gadolinium pyrogermanate (Gd2Ge2O7) (Fd-3m, cubic); r2SCAN (remark: without LO-TO splitting); highest optical phonon frequency at Γ: 725 cm-1
magnesium dititanate (MgTi2O5) (Cmc21, orthorhombic); r2SCAN (remark: without LO-TO splitting); highest optical phonon frequency at Γ: 809 cm-1 [experiment: MgTi2O5 (alloy, Cmcm): highest zone-centre phonon 782.5 cm⁻¹ (Raman)]
Cs2Ge4O9 (P212121); r2SCAN0 (remark: without LO-TO splitting); highest optical phonon frequency at Γ: 982 cm-1
SrTi2O5 (C2, monoclinic); r2SCAN (remark: without LO-TO splitting); highest optical phonon frequency at Γ: 760 cm-1
Mn2GaAlSi2 (P4mm, tetragonal); HSEsol (remark: without LO-TO splitting); highest optical phonon frequency at Γ: 523 cm-1
Si2(CN2)N2 (Aea2, orthorhombic); r2SCAN (remark: without LO-TO splitting); highest optical phonon frequency at Γ: 2334 cm-1
NaNbO3 (Pc); PBEsol (remark: without LO-TO splitting); highest optical phonon frequency at Γ: 903 cm-1
Ba2TiTa2WO12 (P3, trigonal); r2SCANh (remark: without LO-TO splitting); highest optical phonon frequency at Γ: 841 cm-1
strontium dialuminate (SrAl4O7) (C2/c, monoclinic); r2SCAN (remark: without LO-TO splitting); highest optical phonon frequency at Γ: 962 cm-1
Mn4Ti3Ge2O18 (C2/m, monoclinic); r2SCAN+U (remark: without LO-TO splitting); highest optical phonon frequency at Γ: 815 cm-1
TiNbVO6 (Cm); r2SCAN (remark: without LO-TO splitting); highest optical phonon frequency at Γ: 833 cm-1
La2ScAlO6 (P21/c, monoclinic); r2SCAN (remark: without LO-TO splitting); highest optical phonon frequency at Γ: 720 cm-1
barium pyrocarbonate (BaC2O5) (Pc, monoclinic); HSE06 (remark: without LO-TO splitting); highest optical phonon frequency at Γ: 1746 cm-1
Zn10Si9P16Te4 (I-4, tetragonal); r2SCANh (remark: without LO-TO splitting); highest optical phonon frequency at Γ: 495 cm-1
AuBTe2 (I-42d, tetragonal); HSE06+D3 (remark: without LO-TO splitting); highest optical phonon frequency at Γ: 559 cm-1
GeSi2O6 (C2, monoclinic); r2SCAN (remark: without LO-TO splitting); highest optical phonon frequency at Γ: 1218 cm-1